Simulation summary

When rhombohedral TiSrO₃ (R3̄) (+1.5% isotropic strain within the (101̄0) plane) is calculated with hybrid DFT (HSE06), the calculated energy gap is 5.31 eV. In experiments on unstrained TiSrO3 (Pm-3m), the band gap is 3.1 eV (powder, diffuse reflectance). When MgSbSe2I (C2/m) (+1.6% uniaxial strain along [100], other dimensions held) is calculated with DFT (r2SCAN), the calculated energy gap is 1.57 eV. When cubic Y₃CuN (Pm3̄m) is calculated with HSEsol, the calculated energy gap is 0.00 eV. When monoclinic ordered Cd₀.₂₅Zn₀.₇₅WS₄ (P2) is calculated with DFT-PBEsol, the calculated energy gap is 0.00 eV.